DFT results

C10H8N2S2 (space group P21/c, no. 14)
functional: HISS
theoretical band gap: 4.09 eV

Ru7Co (space group Fm-3m, no. 225)
functional: BLYP
theoretical band gap: 0.00 eV

Ni3Te4 (space group R-3m, no. 166)
functional: DFT-HSE06
theoretical band gap: 0.00 eV

CClN (space group I4mm), at 1.5 GPa
functional: MS0
theoretical band gap: 5.79 eV

hexagonal diamond Si, +1.5% shear, axes [0001] and [1-100]
functional: DFT-PBEsol
theoretical band gap: 0.29 eV
lab value: unstrained Si (4-layer polytype, P63/mmc): band gap = 1.2 eV (optical transmission)

TaTi2O6 (space group P-31c, no. 163)
functional: DFT-r2SCAN
theoretical band gap: 0.00 eV

MgZn5S6 (space group C222, no. 21), -1% strain applied along the [001] axis
functional: GW (G0W0 from PBEsol)
theoretical band gap: 3.44 eV

In2S3 (space group Cc, no. 9), -3% strain applied along the [010] axis
functional: TPSS
theoretical band gap: 1.93 eV
lab value: unstrained In2S3 (I41/amd): band gap = 2.1 eV

LiAuCl2 (space group R-3m, no. 166)
functional: GW (G0W0 from r2SCAN)
theoretical band gap: 5.25 eV

ZrW2TaSi4 (space group C2/m, no. 12)
functional: DFT-r2SCAN
theoretical band gap: 0.00 eV

Au2GeTe3 (space group Imm2)
functional: DFT-PBEsol
theoretical band gap: 0.00 eV

ScSb (space group P4/mmm, no. 123)
functional: DFT-HSE06
remark: doubtful: it relaxed to a cell whose proportions differ from the given one's by over 8%
theoretical band gap: 0.00 eV

Ag2GeO3 (space group Cc)
functional: DFT-HSE06
theoretical band gap: 1.88 eV
lab value: Ag2GeO3 (phase not stated): band gap = 1.8 eV

cubic SrTiO3
functional: GW (G0W0 from r2SCAN)
theoretical band gap: 3.48 eV
lab value: band gap = 3.2 eV (cubic perovskite)

Zr3S2Se2Te2 (space group P3m1), P3m1 order with 26% unlike pairs
functional: r2SCAN+D3(BJ)
remark: doubtful: a label or description may not fit the structure that was computed
theoretical band gap: 0.00 eV

BeZnTe2 (space group Pna21, no. 33)
functional: HSEsol
theoretical band gap: 2.66 eV

Bi2TeSe2 (space group C2/m, no. 12)
functional: HSE06+D3(BJ)
theoretical band gap: 0.75 eV
lab value: Bi2TeSe2 (alloy, R-3m): band gap = 0.25 eV (ARPES at 10-80 K)

CH2ClI (space group Pna21, no. 33), (001)-plane biaxial strain: -1%
functional: r2SCAN+D3(BJ)
theoretical band gap: 3.73 eV

Ta5Cr3 (space group P4/mmm, no. 123), constrained to the Ta5Mo3 lattice
functional: DFT-r2SCAN
theoretical band gap: 0.00 eV

IrCu5 (space group R32, no. 155), (10-10)-plane biaxial strain: -2.25%
functional: DFT (LDA)
theoretical band gap: 0.00 eV

CdNb2O6 (space group C2/m, no. 12), (001) biaxial strain, ε∥ = -3.6%, ε⊥ = 0
functional: DFT-PBEsol
theoretical band gap: 3.20 eV

B1 YTe
functional: PBEsol+SOC
theoretical band gap: 0.00 eV
lab value: band gap = 0 eV (a metal, no gap)

Ba3W2O9 (space group R-3m, no. 166)
functional: DFT-HSE06
theoretical band gap: 4.16 eV

CoPt5Zn4 (space group P4/mmm, no. 123)
functional: DFT-HSE06
theoretical band gap: 0.00 eV